PET-OMAD-S+D3(BJ) (machine-learned potential) predicts that YInAl2N4 (I-4) (+1.5% biaxial strain in the (001) plane) has a cell volume per atom of 13.0 Å3/atom.

SevenNet-l3i5 (machine-learned potential) predicts that HfZr2TiN4 (Pmmm) has a cell volume per atom of 11.6 Å3/atom.

DFT (PBEsol) predicts that MgCd4Te5 (I-4m2) (-1% biaxial strain in the (001) plane) has a cell volume per atom of 33.8 Å3/atom.

SevenNet-l3i5 (machine-learned potential) gives Sr2Cu2SSeF2 (P4mm) a cell volume per atom of 17.9 Å3/atom.

When Al (Fm-3m) is measured, the volume is 16.60 Å³/atom (diffraction). SCAN gives Al a cell volume per atom of 16.1 Å3/atom.

optPBE-vdW predicts that stannite Cu2HgSnS4 has a cell volume per atom of 22.4 Å3/atom.

PBEsol+D3(BJ) gives Cs3RbAg2P2 (Pm) a cell volume per atom of 30.2 Å3/atom.

DFT-LDA gives Y2CuAgSe4 (Cm) a cell volume per atom of 22.8 Å3/atom.

PET-OMAD-S (machine-learned potential) predicts that Sc3SiTe2 (Immm) has a cell volume per atom of 22.9 Å3/atom.

PET-OMAD-S (machine-learned potential) gives Hf2RuN3 (Immm) a cell volume per atom of 10.8 Å3/atom.

In experiments on MgS (Fm-3m), the volume is 17.61 Å³/atom (diffraction). r2SCAN meta-GGA gives wurtzite MgS (P63mc) a cell volume per atom of 22.6 Å3/atom.

DFT (PBEsol) predicts that LaZr2NbO8 (I-4) has a cell volume per atom of 12.3 Å3/atom.